First-principles data

## Ca4SeTe3 in Cmmm, No. 65
DFT (PBEsol) results
softest optical mode frequency at q = 0 (negative if unstable): 58.64 1/cm
mean clamped-ion dielectric constant: 6.669
mean long-wavelength refractive index: 2.582

## MgSiN2 in R-3m, No. 166
SOGGA results
N(E) within ~0.2 eV of EF: 0.078 states/eV per atom

## FeB2 in R-3m
DFT (PBEsol) results
softest optical mode frequency at q = 0 (negative if unstable): 248.5 1/cm

## Lu2Mg in P63/mmc, No. 194
SevenNet-0 (machine-learned potential) results
incompressibility: 47 GPa

## WC2 in R-3m, No. 166
r2SCAN meta-GGA results
remark: without LO-TO splitting
highest optical phonon frequency at Γ: 885 1/cm

## MgZn3Te4 in P-43m, No. 215, biaxially strained by +1.5% in the (110) plane
DD-RSH-CAM results
theoretical Eg (direct): 2.517 eV
lab value: unstrained MgZn3Te4 (alloy, F-43m): band gap 2.4 eV (UV-vis-NIR transmittance)

## EuMn2As2 in P-3m1, No. 164
HSE06 hybrid DFT results
remark: not the ground state
theoretical band gap Eg: 0.0 eV

## RuGaGe in F-43m, No. 216
HISS results
volume: 16 Å3/atom

## YGe2 in P6/mmm, No. 191
r2SCAN-L results
theoretical band gap Eg: 0.0 eV
lab value: YGe2 (phase not stated): band gap 0 eV (a metal, no gap)

## HfTiN2 in P-3m1, No. 164
SevenNet-0 (machine-learned potential) results
incompressibility: 279 GPa

## Mg2Ga in P63/mmc, No. 194
LDA (VWN)+SOC results
N(E) within ~0.2 eV of EF: 0.378 states/eV per atom

## Al3B2As5 in Imm2
DFT (PBEsol) results
incompressibility: 90 GPa

## Sr2AgMg in Amm2, No. 38, constrained to the Sr2AgZn lattice
DFT (PBEsol) results
electron-phonon coupling parameter: 0.214
electron MFP at 300 K: 10.97 nm

## Rb2SrCd2O4 in C2/m, No. 12
DSH results
theoretical Eg (direct): 4.107 eV

## In2Al2NP3 in Amm2
HSE06 hybrid DFT results
softest optical mode frequency at q = 0 (negative if unstable): 55.48 1/cm

## K2SrIn in P4/mmm, No. 123
PBEsol+D3(BJ)+SOC results
N(E) within ~0.2 eV of EF: 1.150 states/eV per atom

## CsRb2KH4 in P4/mmm, No. 123, -4.5% equibiaxial strain in (001), other strain components zero
WC results
theoretical Eg (direct): 2.009 eV

## Hg5ZnSe2Te4 in P3m1, No. 156
r2SCAN meta-GGA results
softest optical mode frequency at q = 0 (negative if unstable): 14.60 1/cm

## Li2Hg2PSb in R3m, No. 160
DFT-LDA results
E_f: -0.3 eV/atom

## Heusler NbCo2Al in Fm-3m, +0.8% biaxial strain in the (001) plane
PBEsol+DMFT results
theoretical band gap Eg: 0.0 eV

## LaInC in P4/nmm
r2SCAN meta-GGA results
volume: 25 Å3/atom

## SrCuSn in P63/mmc, on the lattice of SrCuGe
DFT-LDA results
N(E) within ~0.2 eV of EF: 0.706 states/eV per atom

## Fe2Co2Al in R-3m
PBEsol+DMFT results
highest long-lived on-site d-electron moment in the paramagnetic (PM) phase: 2.194 Bohr magnetons
largest instantaneous d-shell moment m_inst: 2.538 Bohr magnetons

## FePdP in P4/nmm
SevenNet-l3i5 (machine-learned potential) results
remark: without LO-TO splitting
highest optical phonon frequency at Γ: 412 1/cm